Crystal	Space group	Case	Method	Remark	Highest Γ-point phonon frequency [cm^-1]	measured
ordered Mo$_{0.5}$W$_{0.5}$Al$_2$	Cmmm	-	GGA-PBEsol	without LO-TO splitting	337	-
NiAs-type niobium monosulfide	-	-2% uniaxial strain along [1-100]	LDA	without LO-TO splitting	410	-
VSrF$_6$	R$\bar{3}$m	+2% biaxial strain in the (11-20) plane	r²SCAN	doubtful: the cells may differ in a second way, such as a distortion that only some of them made, so their differences needn't come from the stated change; without LO-TO splitting	631	-
L10 PtV	-	+1% uniaxial strain along [001]	PET-OMat-S (machine-learned potential)	without LO-TO splitting	213	-
InZn$_2$Sr	F$\bar{4}$3m	on the lattice of SrMg2In	vdW-DF3-opt2	without LO-TO splitting	123	-
GaIn$_3$Zn$_2$O$_8$	R$\bar{3}$m	-	GGA-PBEsol	without LO-TO splitting	603	-
AuSrBaSb	F$\bar{4}$3m	-	GGA-PBEsol	without LO-TO splitting	109	-
Ca2STe	P4/mmm	-	SG4	without LO-TO splitting	242	-
CsKLi2Se2	P4mm	-	GGA-PBEsol	without LO-TO splitting	360	-
GaMn$_2$Ti	Fm$\bar{3}$m	+2.4% biaxial strain in the (001) plane	r²SCAN	doubtful; without LO-TO splitting	239	-
ordered Zn$_{0.5}$Hg$_{0.5}$S	Pmn2$_1$	+0.75% biaxial strain in the (001) plane	PET-OMAD-S (machine-learned potential)	without LO-TO splitting	321	-
AlIn$_2$PSb$_2$	I$\bar{4}$m2	-	PET-OMAD-S (machine-learned potential)	without LO-TO splitting	321	-
SnPbSeTe	R3m	-	PET-OMAD-S (machine-learned potential)	without LO-TO splitting	120	-
ordered YSi$_{0.75}$Ge$_{0.25}$	Cm	-	HSE	without LO-TO splitting	334	-
MgHg3SeTe3	R3m	-	r²SCAN	without LO-TO splitting	278	-
L12 CrNi3	Pm-3m	-	HSE	doubtful; without LO-TO splitting	298	-
Sn$_6$STe$_5$	P$\bar{3}$m1	-	GGA-PBEsol	without LO-TO splitting	183	-
In$_2$Pt$_3$W	P4/mmm	on the lattice of WNi3In2	r²SCAN	without LO-TO splitting	237	-
PtV$_3$N	Pm$\bar{3}$m	-	GGA-PBEsol	without LO-TO splitting	727	-
PdPtFe$_2$	Cmmm	-	r²SCAN	without LO-TO splitting	251	-
CuIn$_3$Cl$_4$	I$\bar{4}$2m	-	PET-OMat-S (machine-learned potential)	without LO-TO splitting	211	-
lithium hexafluorobismuthate	P312	-	HSE	without LO-TO splitting	578	-
ordered In$_{0.8}$Ga$_{0.2}$P	I$\bar{4}$	-	GGA-PBEsol	without LO-TO splitting	351	-
ThSe$_2$Cl$_2$	C2/m	+3% biaxial strain in the (001) plane, other dimensions held	r²SCAN+D3(BJ)	without LO-TO splitting	293	-
MgAs$_2$O$_6$	C2/m	-	GGA-PBEsol	without LO-TO splitting	938	-
V2MoAu	P4/mmm	-	PET-MAD-S 1.6 (machine-learned potential)	without LO-TO splitting	262	-
zinc-blende Si$_{0.5}$Ge$_{0.5}$	F$\bar{4}$3m	+2.4% biaxial strain in the (110) plane	Tersoff (force field)	without LO-TO splitting	437	Si0.5Ge0.5 (diamond-type random alloy, Fd-3m): highest zone-centre phonon = 490 cm⁻¹ (film, 300 K, Raman scattering)
In$_3$AlP$_3$Bi	Cm	-	GGA-PBEsol	without LO-TO splitting	389	-
AlSrO$_3$	Pm$\bar{3}$m	-	GGA-PBEsol	without LO-TO splitting	634	-
GaZnMg	I4mm	-	GGA-PBEsol	without LO-TO splitting	237	-
Sc2SbTe	R3m	-	GGA-PBEsol	without LO-TO splitting	230	-
AgLi$_2$NaI$_4$	I$\bar{4}$2m	-3% uniaxial strain along [110]	GGA-PBEsol	without LO-TO splitting	290	-